Simulation summary

Formula & Symmetry & Case & experiment & Theory & Remark & Result \\
\hline
ordered InSe0.5S0.5 & P3m1 & at 1.5 gigapascals & - & HSE06@PBE & - & theoretical VBM–CBM gap 1.2 eV \\
cubic germanium(II) selenide & - & - & GeSe (Pnma): volume = 22.57 Å³/atom (diffraction) & SevenNet-0 (machine-learned potential) & - & atomic volume 23 Å³/atom \\
boron subphosphide (B6P) & R-3m & - & - & GGA-PBE & without LO-TO splitting & highest optical phonon frequency at Γ 1042 cm^-1 \\
monoclinic GaInO3 & - & +1.6% biaxial strain parallel to (001) & - & GGA-PBEsol & - & E(ε) − E(0) 5.014 meV atom⁻¹; mean in-plane stress (negative in compression) 4.268 GPa \\
MgZnGe2O6 & R3 & +1.2% uniaxial strain along [11-20] & - & MACE-MPA-0 (machine-learned potential) & - & atomic volume 10 Å³/atom \\
thulium (Tm) & P6_3/mmc & - & volume = 30.27 Å³/atom (diffraction) & r²SCAN & - & atomic volume 33 Å³/atom \\
MoTiZr2Si8 & P2 & - & - & LAK & doubtful: it includes the strain energy of another functional's geometry & formation enthalpy -0.4 eV per atom \\
TiSi2O6 & C2 & - & - & PBE0 & - & theoretical minimum vertical band gap 6.679 eV \\